Calculated properties

vdW-DF-C09 run on Heusler Co2SnTi finished: E_form = -0.4 eV atom⁻¹; vs measured: formation enthalpy -154 kJ/mol, or -0.398 eV/atom (powder, 298 K, high-temperature direct synthesis calorimetry)